Simulation summary

## triclinic CoNiLi2O4 (P-1, no. 2)
r²SCAN results
volume: 8.1 Å³ per atom

## orthorhombic Ir2LaB2 (Fddd, no. 70)
GGA-PBE results
volume: 15.5 Å³ per atom

## orthorhombic AuCs3Te (Cmc2_1, no. 36)
GGA-PBE results
volume: 56.3 Å³ per atom

## tetragonal Cs4AsI (I4_1/amd, no. 141)
r²SCAN+rVV10 results
volume: 55.5 Å³ per atom

## hexagonal Al9Fe2Zr8 (P-6m2, no. 187)
r²SCAN results
volume: 18.0 Å³ per atom

## rhombohedral GaBe3Cr2 (R-3m, no. 166)
r²SCAN results
volume: 10.9 Å³ per atom

## hexagonal Rb2GeF6 (P6_3mc, no. 186)
GGA-PBE results
volume: 17.8 Å³ per atom
measured: volume 16.35 Å³/atom (diffraction)

## BP (P63mc)
GGA-PBE results
volume: 11.8 Å³ per atom
measured: BP (F-43m): volume 11.68 Å³/atom (diffraction)

## orthorhombic Ga2Eu (Imma, no. 74)
r²SCAN results
volume: 21.9 Å³ per atom
measured: volume 22.42 Å³/atom (diffraction)

## orthorhombic RuMg2La4Si3 (Immm, no. 71), spin-unpolarized
r²SCAN results
volume: 25.2 Å³ per atom

## Ba4BiAsO (I4mm)
r²SCAN results
volume: 35.8 Å³ per atom

## CsBiP2S6 (Pc)
r²SCAN+rVV10 results
volume: 26.8 Å³ per atom